Formula, Symmetry, System, Theory, Remark, E_f [eV atom⁻¹], lab value
Ca2AgO3, C2/m, -, DFT (r2SCAN), -, -2.22, -
LaZrScSi, "Amm2, orthorhombic", 1/1 superlattice, PET-MAD-S 1.6 (machine-learned potential), -, -0.47, -
CoCu2Ni2, "I4mm, tetragonal", -, DFT (r2SCAN), -, 0.07, -
NbAgIrCu, "Pmmm, orthorhombic", -, DFT (PBEsol), -, 0.09, -
Sc2C, P-3m1, -, DFT (r2SCAN), -, -0.58, -
MoCo2Ga, "I4/mmm, tetragonal", -, RPA@r2SCAN, doubtful: it includes the strain energy of another functional's geometry, -0.03, -
TaMo3, "Fm-3m, cubic", -, RPA@r2SCAN, -, -0.13, -
BaAgBi, P63/mmc, -, DFT (PBEsol), -, -0.67, -
CaMnSbH, "P4/nmm, tetragonal", -, DFT (r2SCAN), not the ground state; doubtful: it includes the strain energy of another functional's geometry, -0.50, -
B19 MoPt, -, -, TM, doubtful: it includes the strain energy of another functional's geometry, -0.33, -
YNi2B2C, "I4/mmm, tetragonal", -, DFT (r2SCAN), -, -0.59, -
MgNbFe2, "Fm-3m, cubic", -, DFT (LDA), -, 0.01, -
MoWSiGe3, "Cm, monoclinic", 2/2 superlattice, PET-MAD-S 1.6 (machine-learned potential), -, -0.06, -
Co2CuSn, "Amm2, orthorhombic", -, SOGGA, doubtful: it includes the strain energy of another functional's geometry, 0.01, -
Ca2AuO3, "C2/m, monoclinic", -, OFR2, doubtful: it includes the strain energy of another functional's geometry, -2.04, -
AgGaS2, "P3m1, trigonal", -, RPA@r2SCAN, -, -0.57, "AgGaS2 (I-42d): formation enthalpy = -302.8 kJ/mol (298 K, EMF)"
CeSnO4, P4/nmm, 2 + 2 superlattice, DFT (r2SCAN), -, -2.57, -
HfZrTi2Ge8, Pmm2, 2 + 2 superlattice, DFT (r2SCAN), -, -0.48, -
Ti4CO2N, "P4/mmm, tetragonal", 1/1 superlattice, SevenNet-0 (machine-learned potential), -, -1.89, -
Ag2CuNiIn4, "P-6m2, hexagonal", 1/1 superlattice, DFT (r2SCAN), -, 0.08, -
HfNb2N, "P4/nmm, tetragonal", -, r2SCAN+SOC, doubtful: it includes the strain energy of another functional's geometry, -0.90, -
Cs2Pb2AsP, "R3m, rhombohedral", 2/2 superlattice, DFT (r2SCAN), -, -0.43, -
Zr2Si, "I4/mcm, tetragonal", -, DFT (LDA), doubtful: it includes the strain energy of another functional's geometry, -0.82, "formation enthalpy = -50 kcal/mol (CuAl2 type, 298 K)"
A15 Mo3Si, Pm-3n, -, vdW-DF3-opt1, -, -0.32, "formation enthalpy = -0.3016 eV/atom (298 K, Knudsen effusion)"
CsRb3Pt2Sb4, Amm2, -, PET-OMat-S (machine-learned potential), -, -0.44, -
Co4Rh, "I4/m, tetragonal", -, DFT (r2SCAN), -, -0.01, -
ordered Ta1.5Nb1.5Te, "R32, rhombohedral", 1/1 superlattice, SCAN, doubtful: it includes the strain energy of another functional's geometry, -0.12, -
ordered Mo0.5W0.5V4, "P4/n, tetragonal", 2/2 superlattice, DFT (r2SCAN), -, -0.05, -
Ti4Ir, "I4/m, tetragonal", -, DFT (PBEsol), -, -0.45, -
KNaNb2O6, "P4/mmm, tetragonal", 1/1 superlattice, DFT (PBEsol), -, -2.58, -
Ti2CrWMn2, "P4mm, tetragonal", 1/1 superlattice, hybrid DFT (HSE06), -, 0.59, -
Sc2GeTe, "R-3m, rhombohedral", -, DFT (LDA), doubtful: it includes the strain energy of another functional's geometry, -1.08, -